Within DFT-PBEsol, Zr4HfC4 [I4/m] is found to have a heat of formation of -0.88 eV/atom.
HfRh6Sn [P4/mmm] was studied in vdW-DF2, where its DOS within ~0.2 eV of E_F equals 0.786 states/eV per atom.
GaBAs2 [P-4m2] was studied in PBEsol+D3(BJ), where its calculated direct gap E_g,dir equals 0.527 eV.
Ti8Rh [I4/mmm] (at 12 GPa) was studied in DFT-PBEsol, where its DOS within ~0.2 eV of E_F equals 1.543 states/eV per atom.
TaNb2VN4 [Pmm2] (at 9 GPa) was studied in DFT-PBEsol, where its mean atomic volume equals 9.9 Å^3/atom.
Ti2Co3Zn [P-3m1] (on the lattice of Mn2Co3Zn) was studied in HLE17, where its calculated band gap E_g equals 0.00 eV.
TaRhAuZn [I-4m2] was studied in BEEF-vdW, where its mean atomic volume equals 16.0 Å^3/atom.
Within r2SCANh, Ruddlesden-Popper dibarium stannate [I4/mmm] is found to have a calculated band gap E_g of 4.33 eV.
Within DFT-r2SCAN, LiZrCoSi [P4/nmm] is found to have a mean atomic volume of 13.6 Å^3/atom.
Ba2Y2O4IBr [P4mm] was studied in DFT-r2SCAN, where its mean atomic volume equals 23.4 Å^3/atom.
Ge2Sn3C3 [Pm] was studied in DFT-HSE06, where its calculated band gap E_g equals 0.00 eV.
Within optB88-vdW, CuGaSiSe4 [Ama2] (remark: doubtful: it includes the strain energy of another functional's geometry) is found to have an energy per atom referenced to the I-4 atomic arrangement of 45.03 meV/atom.
In the lab, CuZr2Sb3 (P-4m2) shows a volume of 22.51 Å³/atom (diffraction). Within DFT-r2SCAN, CuZr2Sb3 [P-4m2] is found to have a mean atomic volume of 22.2 Å^3/atom.
Within DFT (LDA), Ba2CdSeO6 [Fm-3m] is found to have a G_Hill of 75.19 GPa, a polycrystalline Young's modulus (Hill) of 189.9 GPa, a c11 of 242.4 GPa, a c12 of 78.98 GPa, a c44 of 71.14 GPa and a VRH Poisson's ratio of 0.263.
Within mTASK, cerium fluorosulfide [P4/nmm] is found to have a net spin moment of 0.33 μB/atom.
Within v2-sregTM, AuNi3Sn3 [Cm] is found to have a calculated band gap E_g of 0.00 eV.
Within HSE06+D3(BJ), C6H12N2S4 [P-1] (at 2 GPa) (remark: doubtful) is found to have an electron effective mass m* of 0.56 m₀.
Within DD-r2SCANH, C7H6ClNO2 [P-1] (at 4.5 GPa) is found to have a calculated band gap E_g of 5.66 eV.
In experiments on unstrained Mg2FeH6 (Fm-3m), the highest zone-centre phonon is 1873 cm⁻¹ (Raman and inelastic neutron scattering). Within DFT-PBEsol, dimagnesium iron hexahydride [Fm-3m] (+6.75% shear strain between [110] and [001]) (remark: without LO-TO splitting) is found to have a maximum zone-center phonon frequency (no LO-TO splitting) of 1924 1/cm.
strontium monoxide [Pm-3m] (at 5 GPa) was studied in TASK (remark: doubtful), where its harmonic mean of the directional hole effective masses equals 0.694 m₀.
V2MoO8 [Cmm2] was studied in GW (G₀W₀@r2SCAN), where its calculated direct gap E_g,dir equals 2.500 eV.
CrPdP [P-62m] (spins parallel) was studied in DFT-PBEsol, where its lattice constant a equals 6.308 Å, its unit-cell edge length c equals 3.542 Å, its volumetric mass density equals 7.729 g/cm3 and its mean nearest-neighbour distance equals 2.401 Å.
Mo3RuIrPt [Amm2] (at 4 GPa) was studied in PET-OMAD-S (machine-learned potential), where its mean atomic volume equals 14.4 Å^3/atom.
Sn5Si8C [R3m] was studied in DFT (LDA), where its mean atomic volume equals 22.5 Å^3/atom.